With PET-OMat-S (machine-learned potential), we obtain for Ag5PdSn2 (space group Pm) a volume of 18.8 Å³ per atom.
Calculations on CoAgAl (space group P3m1) ((0001) in-plane biaxial strain of +1.6%) with EAM (force field) yield a volume of 15.2 Å³ per atom.
With Stillinger-Weber (force field), we obtain for CdHgZn2S4 (space group P1) (P1 atomic arrangement with 58% mixed pairs) a volume of 22.3 Å³ per atom.
Calculations on TiMo3Se8 (space group P-6m2) with GFN1-xTB (tight binding) (remark: doubtful: it relaxed to a cell whose proportions differ from the given one's by over 8%) yield a volume of 20.1 Å³ per atom.
With r²SCAN, we obtain for Pb2HfZrO6 (space group I4mm) (+2% biaxial strain in the (110) plane) a volume of 14.8 Å³ per atom.
As measured, Cu2ZnSnS4 (I-4) has a volume of 20.02 Å³/atom (293 K, diffraction). With GGA-PBEsol, we obtain for kesterite-type Cu2ZnSnS4 a volume of 19.5 Å³ per atom.
With SevenNet-l3i5 (machine-learned potential), we obtain for Ba2TiPbO6 (space group Fm-3m) a volume of 14.7 Å³ per atom.
With PBE+U, we obtain for Na2LuCoF7 (space group Imma) a volume of 14.5 Å³ per atom.
Calculations on Ir2Pd (space group I4/mmm) ((001) in-plane biaxial strain of -0.8%) with SCAN yield a volume of 13.9 Å³ per atom.
With rigid-ion Morse (force field), we obtain for ZrTiO4 (space group Pmma) a volume of 13.0 Å³ per atom.
Calculations on NbW2 (space group P-3m1) with PET-OMat-S (machine-learned potential) yield a volume of 16.8 Å³ per atom.
With r²SCAN, we obtain for Be3InPSb2 (space group P-6m2) a volume of 19.8 Å³ per atom.